DFT results

| Formula | Space group | Case | Theory | m<sub>h</sub>* (harmonic average over directions) [m_0] | Total energy per atom referenced to zero strain [meV/atom] | Uniaxial normal stress (compression negative) [GPa] | lab value |
|---|---|---|---|---|---|---|---|
| 3C-SiC | F-43m | +2% uniaxial strain along [110] | PBE+D3(BJ) | 0.507 | 5.827 | 8.992 | unstrained SiC (3C, F-43m): hole mass 0.45 m_e |
| cubic cadmium telluride | - | [001] axis strained by +3%, remaining dimensions unchanged | DFT-PBEsol | 0.119 | 4.859 | 1.538 | unstrained CdTe (F-43m): hole mass 0.72 mₑ (of the heavy hole) |